DFT results

Within DFT (r2SCAN), rhombohedral LaNiO3 is found to have a mean atomic volume of 11.1 Å3/atom. When LaNiO3 (R-3c) is measured, the volume is 11.25 Å³/atom (diffraction).
Within SG4, Ta5Pt (space group P2/m) is found to have a mean atomic volume of 17.2 Å3/atom.
Within DFT-PBEsol, YGa4AlN6 (space group P3m1) is found to have a mean atomic volume of 12.2 Å3/atom.
Within r2SCAN+rVV10, Ta3W (space group Cmcm) is found to have a mean atomic volume of 17.2 Å3/atom.
Within DFT-PBEsol, CdSnO3 (space group R3c) is found to have a mean atomic volume of 12.4 Å3/atom.
Within hybrid DFT (HSE06), PtNi5 (space group P-6m2) (+1.5% biaxial strain in the (0001) plane) (remark: doubtful) is found to have a mean atomic volume of 12.7 Å3/atom.
ZrTaAlC (space group P-3m1) was studied in DFT-PBEsol, where its mean atomic volume equals 15.5 Å3/atom.
Within optB88-vdW, CsSiS3 (space group P-1) is found to have a mean atomic volume of 28.2 Å3/atom.
Within hybrid DFT (HSE06), Pd5Ag (space group P4/mmm) is found to have a mean atomic volume of 15.4 Å3/atom.
Within DFT (r2SCAN), LaZnAsN (space group R3m) is found to have a mean atomic volume of 20.8 Å3/atom.
BaMgTe2 (space group P4/mmm) was studied in hybrid DFT (HSE06), where its mean atomic volume equals 36.3 Å3/atom.
Within hybrid DFT (HSE06), palmierite-type Ba3Nb2O8 (space group R-3m) is found to have a mean atomic volume of 17.5 Å3/atom. Experiment gives it a volume of 17.29 Å³/atom (diffraction).
GaBAsSb (space group Pmm2) was studied in OFR2, where its mean atomic volume equals 20.4 Å3/atom.
B2NP (space group P-4m2) was studied in DFT (LDA), where its mean atomic volume equals 8.4 Å3/atom.
SrGe2I6 (space group C2/m) was studied in vdW-DF-C09, where its mean atomic volume equals 36.6 Å3/atom.
Within hybrid DFT (HSE06), Ba3In2O6 (space group I4/mmm) is found to have a mean atomic volume of 17.3 Å3/atom. Measurements on it find a volume of 17.33 Å³/atom (diffraction).
Within DFT-PBEsol, ordered In0.75Al0.25As0.75P0.25 (space group R3m) is found to have a mean atomic volume of 26.1 Å3/atom.
Within DFT-PBEsol, K3Ag2AuCl6 (space group C2/m) is found to have a mean atomic volume of 37.1 Å3/atom.
TiPtRhZn (space group I-4m2) was studied in MACE-MPA-0 (machine-learned potential), where its mean atomic volume equals 14.7 Å3/atom.
Within DFT (r2SCAN), KCu3O2 (space group P2) is found to have a mean atomic volume of 15.6 Å3/atom.
Within r2SCAN+rVV10, Rb2PbZnF6 (space group Fm-3m) (at 7.5 GPa) is found to have a mean atomic volume of 15.6 Å3/atom.
CaAl2B2O7 (space group R32) (at 2 GPa) was studied in TPSS, where its mean atomic volume equals 13.1 Å3/atom.
ZnSm2Y (space group P4mm) was studied in HISS, where its mean atomic volume equals 35.0 Å3/atom.
In2Sc2Ni (space group Fmmm) was studied in DFT-PBEsol, where its mean atomic volume equals 19.7 Å3/atom.
HfRhNiCu (space group Pmmm) was studied in hybrid DFT (HSE06), where its mean atomic volume equals 13.9 Å3/atom.
Pb2ZnO2Cl2 (space group C2/m) was studied in rVV10+U, where its mean atomic volume equals 20.6 Å3/atom.
B4PAsSb2 (space group R3m) (-1% uniaxial strain along [11-20]) was studied in DFT (r2SCAN), where its mean atomic volume equals 15.2 Å3/atom.
KNaSnPbBr6 (space group R3) was studied in DFT-PBEsol, where its mean atomic volume equals 34.7 Å3/atom.
Y2O2Se (space group I4/mmm) was studied in mBEEF, where its mean atomic volume equals 17.8 Å3/atom.
Cd2LaS3 (space group P-3m1) was studied in DFT (r2SCAN), where its mean atomic volume equals 22.4 Å3/atom.
Within PBE0+SOC, LuSF (space group P4/nmm) is found to have a mean atomic volume of 15.4 Å3/atom. Measurements on LuSF (R-3m) find a volume of 18.72 Å³/atom (diffraction).
ordered Cd0.5Zn0.5SnSb2 (space group I-4) (at 4.5 GPa) was studied in DFT (r2SCAN), where its mean atomic volume equals 30.6 Å3/atom.